| Crystal | Space group | System | observed | Method | Remark | Highest zone-center phonon [cm⁻¹] |
|---|---|---|---|---|---|---|
| Ti$_3$Co$_3$Ge$_2$Si | P-6, #174 | - | - | MACE-MPA-0 (machine-learned potential) | without LO-TO splitting | 409 |
| SrCaHf2O6 | Pmm2 | - | - | SevenNet-0 (machine-learned potential) | without LO-TO splitting | 817 |
| InGaO$_3$ | R3c, #161 | - | - | PET-OMAD-S (machine-learned potential) | without LO-TO splitting | 626 |
| BiSc$_2$GaN$_4$ | C2/m, #12 | - | - | PET-OMAD-S (machine-learned potential) | without LO-TO splitting | 612 |
| tetragonal lithium indate | - | under uniaxial strain of +1% in the [001] direction | - | DFT (PBEsol) | without LO-TO splitting | 546 |
| CdHgSe$_2$ | P-4m2, #115 | under biaxial strain of +1% in the (001) plane | - | SevenNet-l3i5+D3(BJ) (machine-learned potential) | without LO-TO splitting | 182 |
| ThPdSn | F-43m, #216 | - | - | SevenNet-l3i5 (machine-learned potential) | without LO-TO splitting | 131 |
| BiSbSe$_2$Te | - | two-dimensional crystal, +1.5% in-plane biaxial strain | - | DFT (PBEsol) | without LO-TO splitting | 181 |
| AgAlSSe | R3m | -1.5% biaxial strain in the (0001) plane | - | DFT (PBEsol) | without LO-TO splitting | 532 |
| Au4GaAl7 | R3m | - | - | MACE-MPA-0 (machine-learned potential) | without LO-TO splitting | 274 |
| copper indium ditelluride | P3m1, #156 | - | - | DFT-LDA | without LO-TO splitting | 195 |
| Ge$_3$Si | P-3m1, #164 | under uniaxial strain of +0.8% in the [0001] direction | - | Tersoff (force field) | without LO-TO splitting | 427 |
| Ge5Si | Imm2 | -1% uniaxial strain along [100] | - | PET-MAD-S 1.6 (machine-learned potential) | without LO-TO splitting | 387 |
| CdPbS$_2$ | P3m1, #156 | - | - | DFT (PBE) | without LO-TO splitting | 264 |
| nickel subsulphide | R32, #155 | under biaxial strain of +1.5% in the (0001) plane | unstrained Ni3S2 (R32): highest zone-centre phonon 351 cm⁻¹ (Raman) | MACE-MPA-0 (machine-learned potential) | without LO-TO splitting | 263 |
| CCdTS | I-42m, #121 | same cell size and shape as Cu$_2$CdSnSe$_4$ | - | DFT (PBEsol) | without LO-TO splitting | 271 |
| ScGaAl2O6 | Pm | - | - | SevenNet-0 (machine-learned potential) | without LO-TO splitting | 814 |
| B2 nickel monoaluminide | - | under uniaxial strain of -0.8% in the [001] direction | - | EAM (force field) | without LO-TO splitting | 324 |
| tantalum monocarbide | P6$_3$/mmc, #194 | - | - | optB86b-vdW | without LO-TO splitting | 703 |
| BiIn$_3$O$_6$ | R3, #146 | - | - | MACE-MPA-0 (machine-learned potential) | without LO-TO splitting | 543 |
| In$_2$AlSbAs$_2$ | Imm2, #44 | - | - | PET-OMat-S (machine-learned potential) | without LO-TO splitting | 323 |
| SrAuSi$_3$ | I4mm, #107 | +2.25% biaxial (001) strain at constant perpendicular cell length | - | PET-OMAD-S (machine-learned potential) | without LO-TO splitting | 343 |
| SnSiC2 | P63mc | - | - | PET-OMat-S (machine-learned potential) | without LO-TO splitting | 859 |
| Pb$_2$GeSi$_5$ | Cm, #8 | - | - | DFT (PBE) | without LO-TO splitting | 407 |
| Al$_3$As$_2$Sb | P3m1, #156 | - | - | DFT (PBEsol) | without LO-TO splitting | 367 |
| Sc3AlN4 | P-43m | +1.5% uniaxial strain along [110], other dimensions held | - | DFT (PBEsol) | without LO-TO splitting | 617 |
| In5P4As | I-4 | - | - | PBE+D3 | without LO-TO splitting | 333 |
| SiWN$_2$ | P3m1, #156 | - | - | PET-OMat-S (machine-learned potential) | without LO-TO splitting | 1053 |
| lead zirconium oxide | P4mm, #99 | same cell size and shape as PbTiO$_3$ | - | DFT (PBEsol) | without LO-TO splitting | 728 |
| fluorite-type Al$_2$Cu | Fm-3m, #225 | - | - | DFT (PBEsol) | without LO-TO splitting | 286 |
| RuMoN$_2$ | P-6m2, #187 | - | - | PET-OMat-S (machine-learned potential) | without LO-TO splitting | 629 |
| Bi$_2$RuTiO$_6$ | R-3, #148 | - | - | PET-OMat-S (machine-learned potential) | without LO-TO splitting | 629 |